Computed values

1. diamond-cubic Ge (space group Fd-3m): GFN1-xTB (tight binding) V/N 24 Å³ per atom [measured: volume = 22.63 Å³/atom (diffraction)]
2. ordered BiTe0.5Se0.5 (space group P3m1), -4.5% [1-100] uniaxial strain: GFN1-xTB (tight binding) V/N 28 Å³ per atom
3. Ta2WGe6 (space group C222): LDA V/N 15 Å³ per atom
4. Cu3NbSe3S (space group R3m): PBEsol V/N 21 Å³ per atom
5. zinc-blende InP (space group F-43m): PET-OMat-S (machine-learned potential) V/N 26 Å³ per atom [measured: volume = 25.03 Å³/atom (diffraction)]
6. Pb2ZrNbO6 (space group P4/mmm): WC V/N 14 Å³ per atom
7. zinc-blende GaSb (space group F-43m), -1.5% uniaxial strain along [110]: PET-MAD-S 1.6 (machine-learned potential) V/N 29 Å³ per atom
8. GeHf2O6 (space group C2): MACE-MPA-0 (machine-learned potential) V/N 21 Å³ per atom
9. NaPdIn (space group F-43m), external pressure of 1.5 GPa: PBEsol V/N 22 Å³ per atom
10. TlCuAl2O4 (space group P-6m2): PBE V/N 12 Å³ per atom
11. Sr4HfMn3O12 (space group Cmmm): PBE+U V/N 12 Å³ per atom
12. TaW6 (space group I4/mmm), under biaxial strain of -0.75% in the (001) plane: PET-MAD-S 1.6 (machine-learned potential) V/N 16 Å³ per atom
13. Sn2NS (space group P4/mmm): PBE V/N 20 Å³ per atom
14. La3NbO7 (space group Cmcm), -1.2% biaxial strain in the (001) plane: PBEsol V/N 14 Å³ per atom [measured: unstrained La3NbO7 (Cmcm): volume = 15.01 Å³/atom (diffraction)]
15. Sr3ZrHf2O9 (space group P4/mmm): MACE-MPA-0 (machine-learned potential) V/N 14 Å³ per atom
16. 14H-SiC (space group P3m1), under biaxial strain of +1% in the (10-10) plane: CHGNet 0.3.0 (machine-learned potential) V/N 11 Å³ per atom [measured: unstrained SiC (P3m1): volume = 10.35 Å³/atom (diffraction)]